Computed values

Calculations on tetragonal Al5P3Sb2 in I-4m2 with PBEsol (remark: doubtful) yield a static dielectric constant of 12.
Calculations on AlSb in F-43m with PBE (remark: doubtful) yield a static dielectric constant of 13. In experiments on it, the static permittivity is 11 (300 K).
With r2SCAN, we obtain for SnGe3S6Se2 in P1 a static dielectric constant of 8.
With PBE, we obtain for cubic Zn4Te3S in P-43m (remark: doubtful) a static dielectric constant of 12.
With r2SCAN, we obtain for cubic Ag4Br3Cl in Pm-3m a static dielectric constant of 14.
With PBEsol, we obtain for tetragonal ZrGeO4 in I4_1/a a static dielectric constant of 19.
Calculations on tetragonal B3P2As in I-4m2 with PBEsol (remark: doubtful) yield a static dielectric constant of 10.
With PBEsol, we obtain for trigonal SrPb2F6 in P-3m1 a static dielectric constant of 20.
Calculations on rhombohedral Al4P3As in R3m with PBEsol yield a static dielectric constant of 11.
Calculations on cubic Li2BaCaH6 in Fm-3m with LDA yield a static dielectric constant of 59.
Calculations on CdInGaSe4 in P222 with PBEsol (remark: doubtful) yield a static dielectric constant of 12.
With PBEsol, we obtain for tetragonal CsRbClBr in P4mm a static dielectric constant of 8.
With PBE, we obtain for monoclinic YSc4AlN6 in Cm (remark: doubtful) a static dielectric constant of 61.
Calculations on Mg2CdZnO4 in Pm with PBEsol yield a static dielectric constant of 8.
Calculations on rhombohedral ZnSiO3 in R32 with PBE yield a static dielectric constant of 20.
Calculations on t-ZrO2 with PBE yield a static dielectric constant of 84. As measured, ZrO2 (P42/nmc) has a static permittivity of 26 (tetragonal, ceramic, 298 K, at 100 kHz).
With PBEsol, we obtain for Mg2PCl in P-6m2 (remark: doubtful) a static dielectric constant of 10.
With r²SCAN+D3(BJ), we obtain for LaScBr4Cl2 in Pm a static dielectric constant of 10.
Calculations on α-quartz GeO2 in P3_121 with PBEsol yield a static dielectric constant of 6. As measured, GeO2 (P42/mnm) has a static permittivity of 14.5 (single crystal, in the basal plane, infrared reflectance).
With PBEsol, we obtain for NaInS2 in R-3m a static dielectric constant of 15.
With PBE, we obtain for monoclinic Si2GeO6 in C2 a static dielectric constant of 5.
Calculations on Ba4Cl3F5 in Pm with PBEsol yield a static dielectric constant of 11.
Calculations on tetragonal MgCd2ZnTe4 in I-4 with r²SCAN+D3(BJ) yield a static dielectric constant of 10.
Calculations on rhombohedral MgCdTi2O6 in R3 with PBEsol yield a static dielectric constant of 28.